We ran DD-r2SCANH on O1-nickel dioxide in P-3m1 ([11-20], [1-100] shear strain component = +2.25%) (remark: doubtful: the k-points may have missed a band edge, or a crossing of bands) and found that its theoretical VBM–CBM gap is 2.18 eV. When Co2AlSi2 in P-3m1 is calculated with HSE06, the incompressibility is 204 GPa. We ran PBEsol on Na2CoSnSe4 in I-4 (remark: doubtful) and found that its conduction-band effective mass is 1.21 m0. We ran PBEsol on InZr₃N in Pm-3m (-1% strain applied along the [001] axis) (remark: doubtful) and found that its elastic strain energy is -0.373 meV/atom. When Pb₇S₅Se₂ in C2/m is calculated with SCAN+rVV10, the theoretical minimum direct band gap is 0.606 eV. When In₂AuNi₂Cu in Cmmm is calculated with r2SCAN, the cell volume per atom is 17.2 A^3/atom. We ran HSE06 on MnB₂GeO₆ in R-3 (antiferromagnetic order between adjacent (10-10) planes) and found that its theoretical VBM–CBM gap is 5.14 eV. We ran r2SCAN on InAlSc₄Si₄ in P4/m ([110], [001] shear strain component = +6.75%) and found that its ⟨dNN⟩ is 2.556 Å, its smallest first-neighbour distance of aluminum is 2.577 Å and its d_max from Al to its first coordination shell is 2.579 Å. When CH4N2O in P21212 (at 0.5 GPa) is calculated with r2SCAN+D3(BJ), the cell volume per atom is 7.8 A^3/atom. Measurements on TaBiBa2O6 (R-3) find a band gap of 3.2 eV (film, 40 nm, optical absorption). We ran PBEsol on monoclinic TaBiBa₂O₆ (-1% strain applied along the [100] axis) and found that its theoretical VBM–CBM gap is 2.31 eV. When Ni₃Co in I4/mmm is calculated with PBEsol, the DOS near EF (about ±0.2 eV) is 1.339 states/eV per atom, the near-EF spin polarization is -76.04 %, the VRH shear modulus G is 115.9 GPa, the polycrystalline Young's modulus (Hill) is 298.2 GPa, the elastic constant C11 is 328.1 GPa and the elastic constant C12 is 185.5 GPa. When Zr₄HfInN₄ in Cm is calculated with r2SCAN, the cell volume per atom is 14.7 A^3/atom.